Computed values

formula	symmetry	case	experiment	theory	remark	result
ZnMg$_{2}$S$_{3}$	Immm, no. 71	neutral native Zn interstitial (Zn$_{\mathrm{i}}$), 30-atom cell, from the pure elements	-	PET-OMAD-S (machine-learned potential)	-	E$_{form}$ 2.13 eV
CuPt-ordered InAlP2	R3m	-	Al0.5In0.5P (alloy, F-43m): smallest direct gap = 2.69 eV (film, 5 K)	HSE06@PBE	-	theoretical E$_{g}$ 2.09 eV
InSc$_{2}$N$_{3}$(010)	Immm, no. 71	6.9 Å film	-	PET-MAD-S 1.6 (machine-learned potential)	-	specific surface energy 1.23 J/m^2
Cs2K2Ag2SbBi	Pm	-	-	GGA-PBE	-	mean atomic volume 40.9 Å^3/atom
beta-tin(IV) nitride(0001)	-	5.2 Å film	-	GGA-PBEsol	doubtful: the cell's symmetry or starting geometry may have kept it from a lower structure	average distance from each atom to its closest neighbor 2.011 Å; height difference between the highest and lowest nuclei in the film 4.790 Å; minimum nearest-neighbour distance 1.941 Å
Y3In2Al2GaN8	Cm	-	-	PBE0@PBE	-	theoretical E$_{g}$ 3.09 eV
α-gallia(0001)	-	11.2 Å film	Ga2O3 (C2/m): electron affinity = 4 eV (approximate)	LDA	-	CBM depth below vacuum 4.23 eV
Ta$_{2}$CrTiO$_{8}$	Imm2, no. 44	-	-	r2SCAN+rVV10	-	maximum site-projected spin moment 2.471 μB; mixing energy relative to CrTaO$_{4}$ and TiTaO$_{4}$ in the I41md structure -5.859 meV/atom
InBP$_{2}$(11$\bar{2}$0)	P3m1, no. 156	3.6 Å film	-	GGA-PBEsol	-	specific surface energy 0.21 J/m^2
YScGaAl3N6	C2	-	-	PET-MAD-S 1.6 (machine-learned potential)	-	Voigt–Reuss–Hill shear modulus 151.3 GPa; Hill-averaged Young's modulus 368.6 GPa; highest zone-center phonon frequency of the computed cell 755.8 cm^-1; mixing energy relative to ScGa$_{2}$Al$_{3}$N$_{6}$ and Y$_{2}$ScAl$_{3}$N$_{6}$ in the C2/m structure 17.36 meV/atom
tantalum monocarbide	I4/mmm, no. 139	neutral C-site vacancy (VC), under -1.6% of biaxial strain in the (001) plane, 32-atom cell, C-rich	-	GGA-PBE	-	E$_{form}$ 0.46 eV
layered MoLiO$_{2}$(11$\bar{2}$0)	R$\bar{3}$m, no. 166	4.1 Å film	-	GGA-PBE	-	E$_{vac}$ − E$_{F}$ 2.97 eV
InGa2Se3	P3m1	neutral Ga vacancy (site 1 of 4), 36-atom cell	-	PBE+D3(BJ)	-	mean radial shift ⟨Δr⟩ of the defect's first neighbours (negative if inward) -0.593 Å; maximum atomic displacement in the host lattice 1.198 Å
ordered InP$_{0.5}$As$_{0.5}$	P$\bar{4}$m2, no. 115	neutral antisite In on the As sublattice (InAs), 32-atom cell, from the pure elements	-	RPBE	doubtful: it includes the strain energy of another functional's geometry	E$_{form}$ 2.28 eV
RuMoGe$_{2}$(100)	P2$_{1}$, no. 4	14.7 Å film	-	GGA-PBE	-	theoretical E$_{g}$ 0.00 eV
AlInScN$_{3}$	Cc, no. 9	Zn-for-Al substitution (ZnAl), 1 in 6	-	revPBE	-	theoretical max. energy gap near E$_{F}$ 2.301 eV; theoretical energy gap between occupied and unoccupied states 0.000 eV